Task: estimate the r²SCAN+rVV10 result for tetragonal CoNi<sub>2</sub>Ga [P4/mmm, no. 123] (ε_[001] = -1%, uniaxial).
Answer: net magnetization 0.55 Bohr magnetons per atom

Task: estimate the optB88-vdW result for cubic IrRhZnAl [F-43m, no. 216] (biaxial ε<sub>∥</sub> = -1.6%, (110) plane).
Answer: calculated electronic band gap 0.00 eV

Task: estimate the HSE03 result for hexagonal Mo<sub>4</sub>GeC<sub>2</sub>Sb [P-6m2, no. 187] (fixed Nb<sub>4</sub>GeC<sub>2</sub>Sb cell).
Answer: mean density of states in a window of roughly ±0.2 eV centred on E<sub>F</sub> 0.527 states/eV per atom

Task: estimate the r²SCAN+D4 result for Li2MgZnH6 [R3].
Answer: mean clamped-ion dielectric constant 4.347, direction-averaged n(0) 2.085 and optical anisotropy Δn (n<sub>e</sub> − n<sub>o</sub>) 0.030

Q: What does HSE06 give for orthorhombic YSc<sub>2</sub>InN<sub>4</sub> [Cmmm, no. 65]?
A: The atomic volume is 12.5 Å^3/atom.

Task: estimate the PBEsol result for tetragonal BaSr<sub>2</sub>Zn [I4/mmm, no. 139].
Answer: atomic volume 41.2 Å^3/atom

Task: estimate the HSE06 result for Cs2Cd2SnTe4 [C2/m] (-3% uniaxial strain along [100], other dimensions held).
Answer: calculated electronic band gap 1.65 eV

Q: What does PET-MAD-S 1.6+D3(BJ) (machine-learned potential) give for cubic dilithium oxide [Fm-3m, no. 225] (biaxial ε<sub>∥</sub> = +0.8%, (110) plane)?
A: The strain energy per atom is 0.692 meV atom⁻¹ and the ⟨σ<sub>∥</sub>⟩ (tension positive) is 1.772 GPa.

Task: estimate the HSE06 result for Mg2Zn3S2Se3 [R3m].
Answer: calculated direct gap E<sub>g</sub>,dir 2.796 eV

Q: What does HSE06 give for orthorhombic Ba<sub>4</sub>SiGeO<sub>8</sub> [Pmn2<sub>1</sub>, no. 31]?
A: The largest normal-mode wavenumber at the simulation cell's Brillouin-zone center is 917.8 cm^-1.

Task: estimate the PBEsol result for orthorhombic TiNbMo<sub>6</sub> [Amm2, no. 38].
Answer: room-temperature resistivity 6.0 uOhm cm

Q: What does PBEsol give for SnCSi [Imm2] (-1.2% biaxial strain in the (001) plane)?
A: The mean density of states in a window of roughly ±0.2 eV centred on E<sub>F</sub> is 0.212 states/eV per atom, the strain energy per atom is 2.633 meV atom⁻¹ and the ⟨σ<sub>∥</sub>⟩ (tension positive) is -1.757 GPa.

Task: estimate the HSE06+D3(BJ) result for monoclinic Sn<sub>2</sub>TeSe<sub>2</sub>S<sub>4</sub> [C2, no. 5].
Answer: formation energy -0.35 eV per atom

Q: What does r2SCAN give for tetragonal LaGa<sub>2</sub>Sb [P4/mmm, no. 123]?
A: The mean density of states in a window of roughly ±0.2 eV centred on E<sub>F</sub> is 0.395 states/eV per atom.

Task: estimate the optB88-vdW result for monoclinic PdNb<sub>2</sub>Te<sub>6</sub> [C2/m, no. 12].
Answer: mean density of states in a window of roughly ±0.2 eV centred on E<sub>F</sub> 0.296 states/eV per atom

Q: What does LC-ωPBE give for ordered Rb0.5K1.5NaP [P3m1] (at the lattice parameters of RbK3Na2As2)?
A: The minimum optical phonon frequency ω<sub>min</sub> at the Γ point (imaginary modes negative) is 60.22 cm^-1.

Task: estimate the LDA result for tetragonal Ba<sub>2</sub>SrIn [P4/mmm, no. 123].
Answer: mean density of states in a window of roughly ±0.2 eV centred on E<sub>F</sub> 1.020 states/eV per atom and mean Fermi speed 2.741 10⁵ m/s

Task: estimate the rMS-RPBEl result for Cu2Sn3 [P-3m1] (remark: doubtful: it includes the strain energy of another functional's geometry).
Answer: formation energy 0.06 eV per atom

Q: What does PBEsol give for tetragonal Mg<sub>5</sub>Se<sub>2</sub>Te<sub>3</sub> [I-4m2, no. 119]?
A: The formation energy is -0.97 eV per atom.

Experiment gives SrCN2 (R-3m) at ambient pressure a volume of 17.12 Å³/atom (293 K, diffraction).
Task: estimate the rev-vdW-DF2 result for beta-strontium carbodiimide (at p = 6 GPa).
Answer: atomic volume 16.0 Å^3/atom

Q: What does HSE06 give for cubic GaPd<sub>2</sub>Cu [Fm-3m, no. 225] (remark: without LO-TO splitting)?
A: The highest Γ-point phonon frequency is 200 cm^-1.

Task: estimate the SG4 result for NaLi2Sb [R3m] (remark: doubtful).
Answer: harmonic mean of the directional hole effective masses 0.243 m0

Task: estimate the OFR2 result for YSn3As4 [Pm-3m] (remark: doubtful: it includes the strain energy of another functional's geometry).
Answer: energy of mixing ΔE<sub>mix</sub> (reference states: SnAs and YAs, both in space group Fm-3m) 68.81 meV atom⁻¹

Task: estimate the r2SCAN result for CaMg2H6 [P4/mmm] (+2.4% biaxial strain in the (110) plane).
Answer: lattice parameter a 3.706 Å, lattice parameter c 7.974 Å, density 1.437 g/cm³, avg. NN distance r<sub>NN</sub> 1.983 Å, shortest center-to-vertex distance in the H coordination polyhedron 1.843 Å and longest H–neighbour distance in the first coordination sphere 2.144 Å

Task: estimate the HSE06 result for trigonal MgHgZn<sub>2</sub>Te<sub>4</sub> [P3m1, no. 156] (biaxial ε<sub>∥</sub> = -2%, (0001) plane).
Answer: strain component in the direction normal to (0001) 1.284 %

Task: estimate the HSE06 result for hexagonal Ba<sub>2</sub>Zn<sub>2</sub>GeSn [P-6m2, no. 187] (remark: doubtful: it includes the strain energy of another functional's geometry).
Answer: formation energy -0.56 eV per atom

Q: What does r2SCAN give for Ta3W2Ru [P4/mmm]?
A: The formation energy is -0.25 eV per atom.

Task: estimate the PET-OMat-S (machine-learned potential) result for Sc4InGaN2 [P-6m2].
Answer: formation energy -1.22 eV per atom

Task: estimate the PBEsol result for monoclinic CsRbMg<sub>3</sub>SiAs<sub>4</sub> [P2, no. 3].
Answer: minimum optical phonon frequency ω<sub>min</sub> at the Γ point (imaginary modes negative) 41.34 cm^-1

Task: estimate the r2SCAN result for CrB-type YGe [Cmcm] (-0.8% biaxial strain in the (001) plane) (remark: without LO-TO splitting).
Answer: highest Γ-point phonon frequency 212 cm^-1

Task: estimate the PET-OMAD-S (machine-learned potential) result for orthorhombic Li<sub>2</sub>SrGeSe<sub>2</sub>S<sub>2</sub> [Fmm2, no. 42].
Answer: formation energy -1.20 eV per atom

Q: What does HSE06 give for TiAs [P63/mmc] (+4.5% uniaxial strain along [11-20])?
A: The calculated electronic band gap is 0.00 eV.